PBEsol run on ordered Cs0.5Rb0.5BiF4 (P2/m, No. 10) finished: ε∞ (isotropic average) = 2.788
LAK run on ordered Sn0.5Si0.25Ge0.25O2 (Pmmm, No. 47) (remark: doubtful: it includes the strain energy of another functional's geometry) finished: energy relative to the ordered Imm2 structure = 16.83 meV/atom
PBE run on zinc-blende ZnS (F-43m), -0.8% uniaxial strain along [110] finished: V/N = 20.2 Å³/atom; vs observed: unstrained ZnS (F-43m): volume 19.78 Å³/atom (diffraction)
PBEsol run on gallium antimonide (GaSb) (I-4m2, No. 119), ε_[110] = -2.25%, uniaxial finished: density of electronic states g(E) within roughly 0.2 eV on either side of the Fermi level = 0.393 states/eV per atom, average Fermi velocity = 12.01 10⁵ m/s, uniaxial stress (tension positive) = -2.552 GPa
PBEsol run on Al2 La1 O6 Y1 (I-42m, No. 121), at 4.5 gigapascals finished: hole effective mass mh* harmonically averaged over directions = 1.039 m_0
GW (G₀W₀@PBE) run on rock-salt NaCl (Fm-3m) finished: calculated bandgap = 8.14 eV; vs observed: band gap 8.77 eV (direct)
r²SCAN run on Cd3ZnTe4 (Pm) finished: average electron effective mass = 0.10 m_0
SevenNet-0 (machine-learned potential) run on Ca2AlTaO6 (P4/mmm) (remark: without LO-TO splitting) finished: highest-frequency Γ mode without LO–TO splitting = 784 cm⁻¹
PBEsol run on Ge1 Si1 Sn1 (C2/m, No. 12), (001) plane strained biaxially by +1% finished: density of electronic states g(E) within roughly 0.2 eV on either side of the Fermi level = 0.083 states/eV per atom, energy difference ΔE with respect to the unstrained lattice = 1.709 meV/atom, avg. in-plane stress (+ = tension) = 1.170 GPa
optB88-vdW run on ordered GeS1.25Te0.75 (Pm, No. 6), lattice fixed to that of Hf4S5Te3 finished: density of electronic states g(E) within roughly 0.4 eV on either side of the Fermi level = 0.403 states/eV per atom
RPBE run on ordered MgHf0.5Ti0.5O3 (I4mm, No. 107) finished: calculated minimum direct energy gap = 3.099 eV
PBEsol run on ordered W0.25Mo0.75N (P6_3mc, No. 186), (0001) plane strained biaxially by +2% finished: V/N = 10.1 Å³/atom